Calculated properties

A freestanding sheet of hexagonal boron arsenide [P-6m2] (3 layers) was studied in rev-vdW-DF2, where its ionization energy equals 5.1 eV.
The (11-20) surface of PbSnTe3 [R3m] (4.3 Å film) was studied in PBE, where its ionization energy equals 4.8 eV.
Within LDA, tetragonal Ag4WO4 (001) [I4/mmm] (9.7 Å film) is found to have an ionization energy of 5.5 eV.
rock-salt rubidium hydride (110) (16.8 Å film) was studied in PBE+D4, where its ionization energy equals 3.1 eV.
Carbon replacing nitrogen (next to 2 B) in a sheet of AlBN2 (1 in 16) was studied in optB88-vdW, where its ionization energy equals 5.4 eV.
Within PBE0@PBE, trigonal GaAlP2 (11-20) [P3m1] (5.8 Å film) is found to have an ionization energy of 6.5 eV.
Within PBE, rhombohedral Pb4S3Se (10-10) [R-3m] (6.1 Å film) is found to have an ionization energy of 4.5 eV.
hexagonal ZrSiC2 (11-20) [P63mc] (8.4 Å film) was studied in PBEsol, where its ionization energy equals 3.4 eV.
Within PBE+D3, α-cadmium sulfate (100) (6.5 Å film) is found to have an ionization energy of 7.6 eV.
A sheet of CdCl2 [R-3m] (2 layers) was studied in PBE+D3(BJ), where its ionization energy equals 8.0 eV.
Within r2SCAN+D3(BJ), a freestanding sheet of rhombohedral BiSbTe2Se [R3m] (3 layers) (remark: doubtful) is found to have an ionization energy of 5.6 eV.
Within PBE, the (010) surface of Ta2O5 [Cmmm] (19.7 Å film) is found to have an ionization energy of 5.6 eV.
The (10-10) surface of wurtzite GeC [P63mc] (11.2 Å film, hydrogen-capped) was studied in HSE06@PBE, where its ionization energy equals 4.9 eV.
Measurements on the (110) surface of GaP (F-43m) find an ionisation energy of 6.01 eV ((110) face). zinc-blende gallium phosphide (110) (7.7 Å film) was studied in PBEsol, where its ionization energy equals 5.4 eV.
Within PBE, the (11-20) surface of CdAs2O6 [P-31m] (7.3 Å film) is found to have an ionization energy of 7.4 eV.
A sheet of CNH6F [R3m] (1 layer) was studied in r2SCAN+D3(BJ) (remark: doubtful), where its ionization energy equals 8.2 eV.
The (001) surface of wolframite-type MgWO4 [P2/c] (10.0 Å film) was studied in PBEsol, where its ionization energy equals 7.5 eV.
monoclinic In2Ga2PAs3 (010) [Cm] (6.2 Å film) was studied in PBEsol, where its ionization energy equals 5.1 eV.
Within PBE+rVV10L, a freestanding sheet of monoclinic Sn2SSe [P21/m] (2 layers) is found to have an ionization energy of 4.4 eV.
Within PBEsol, orthorhombic Ga3As2Sb (010) [Imm2] (12.3 Å film) is found to have an ionization energy of 4.6 eV.
Within PBE, the (010) surface of InGa2Sb3 [Imm2] (6.7 Å film) is found to have an ionization energy of 4.6 eV.
Within PBE0@PBE, orthorhombic HZO (100) [Pmmn] (3.6 Å film) is found to have an ionization energy of 7.6 eV.
A sheet of MoSSe [Cm] (1 layer) was studied in rev-vdW-DF2, where its ionization energy equals 5.8 eV.
monoclinic Ge4SSeTe2 (010) [Cm] (8.0 Å film) was studied in PBEsol, where its ionization energy equals 4.7 eV.
Within rSCAN, a sheet of BeCl2 [P-3m1] (4 layers) is found to have an ionization energy of 8.0 eV.
trigonal Ge2SbAuTe5 (11-20) [P3m1] (6.5 Å film) was studied in PBEsol, where its ionization energy equals 4.5 eV.
Within revPBE+D3(BJ), orthorhombic BaZn2As2 (010) [Pnma] (4.2 Å film) is found to have an ionization energy of 3.7 eV.
trigonal InAl2P2As (11-20) [P3m1] (8.0 Å film) was studied in PBE, where its ionization energy equals 5.4 eV.
A freestanding sheet of brucite H2MgO2 (1 layer) was studied in LDA, where its ionization energy equals 4.7 eV.
Within HSE06@PBE, antifluorite potassium sulfide (111) (17.0 Å film) is found to have an ionization energy of 3.9 eV.
tetragonal aluminum tantalate (110) [I41md] (4.6 Å film) was studied in LAK, where its ionization energy equals 8.4 eV.
Within MS2, orthorhombic CsRbSiBrI5 (010) [Imm2] (11.9 Å film) is found to have an ionization energy of 5.8 eV.